Calculated properties

In experiments on unstrained Ba2N (R-3m), the volume is 35.03 Å³/atom (293 K, diffraction). When Ba$_2$N (R$\bar{3}$m) (+3% (0001) biaxial strain) is calculated with optB88-vdW, the volume is 34.8 Å³/atom.
We ran r2SCAN on B2 TiOs (Pm$\bar{3}$m) and found that its electron-phonon coupling constant λ is 0.081 and its electrons' mean free path at 300 K is 59.67 nm.